Computed values

AlB2-type TaB₂ (space group P6/mmm), -2% equibiaxial strain in (112̄0) | PET-MAD-S 1.6 (machine-learned potential) | average volume per atom 9 Å³/atom [measured: unstrained TaB2 (P6/mmm): volume = 8.81 Å³/atom (diffraction)]
zinc-blende BeTe, -0.5% [111] uniaxial strain | CHGNet 0.3.0+D3(BJ) (machine-learned potential) | elastic strain energy 0.200 meV per atom | uniaxial stress (tension positive) -0.571 GPa
HfTaNb2C4 (space group P4/mmm) | MACE-MPA-0 (machine-learned potential) | average volume per atom 12 Å³/atom
tetragonal IrO₂ (space group P4₂/mnm) | PW91 | electronic DOS in a window of about ±0.2 eV centered on the Fermi energy 0.475 states/eV per atom